DFT results

Mn<sub>2</sub>ZnAl [P4/mmm, #123], (110) surface, 3.8 Å film by revPBE (remark: doubtful: it includes the strain energy of another functional's geometry) => surface energy 1.76 J/m²
Ga2AlAs3 [Imm2] by PBE+D3(BJ) (remark: doubtful: it includes the strain energy of another functional's geometry) => formation energy -0.33 eV per atom
SnGeSi14 [Cm] by GGA-PBEsol => energy of mixing from GeSi7 and SnSi7 in the Pm structure 3.284 meV/atom
δ-hafnium nitride, neutral vacant N site, 32-atom cell by DFT-LDA => density of states within about 0.4 eV of the Fermi level 0.317 states/eV per atom
alpha-cristobalite silica by non-SCC DFTB (tight binding) => volume 13.5 Å³ per atom [measured: volume 14.35 Å³/atom (diffraction)]
BeZnSnGeP4(100) surface [I-4, No. 82], 5.4 Å film by GGA-PBEsol (remark: doubtful) => work function 4.80 eV
double perovskite Sr2AlTaO6 [Fm-3m], neutral Sr vacancy, 40-atom cell by GGA-PBEsol => mean outward shift of the defect site's first shell of neighbours 0.069 Å, largest shift of a host atom 0.072 Å
fcc rhodium metal by GGA-PBE => bulk modulus 263 GPa [measured: bulk modulus 267 GPa (fcc, 300 K)]
TaTi3Si4 [Pmmm], neutral Ti vacancy (site 1 of 3), 32-atom cell, from the pure elements by r²SCAN (remark: doubtful: it includes the strain energy of another functional's geometry) => formation energy 1.88 eV
ordered Sc<sub>0.6</sub>Al<sub>0.4</sub>N [C2/m, #12], (100) surface, 13.9 Å film by r²SCAN => electron affinity 3.30 eV
GaAlPAs [P3m1, #156], (11-20) surface, 3.9 Å film by DFT-LDA (remark: doubtful: it includes the strain energy of another functional's geometry) => surface energy 0.73 J/m²
ScCu2N2Cl [P-6m2], Zr substituting for Sc, 1 in 4 by PET-OMat-S (machine-learned potential) => substitution energy -0.58 eV
RuAu<sub>4</sub> [R-3m, #166], Pt-for-Ru substitution, under +1.5% of biaxial strain in the (0001) plane ({111} on the underlying cubic axes), 14.3% Pt by r²SCAN => density of states within about 0.4 eV of the Fermi level 0.477 states/eV per atom, spin polarisation near the Fermi level -16.86 %, net spin moment of the cell 9.852 μB, largest spin moment on one atom 1.467 μB
MgLa2TiO6 [P21/c], (010) surface, 5.6 Å film by GGA-PBE (remark: doubtful: it includes the strain energy of another functional's geometry) => surface energy 1.01 J/m²
ordered SnS<sub>0.5</sub>Se<sub>1.5</sub> [P2<sub>1</sub>/m, #11], freestanding sheet, 2 layers by r2SCAN+D3(BJ) => ionization potential 6.30 eV
Co [Fm-3m], (110) surface, 8.7 Å film by GGA-PBE => mean distance to the nearest neighbour 2.391 Å, distance between the film's outermost nuclei 7.218 Å, shortest distance between two atoms 2.359 Å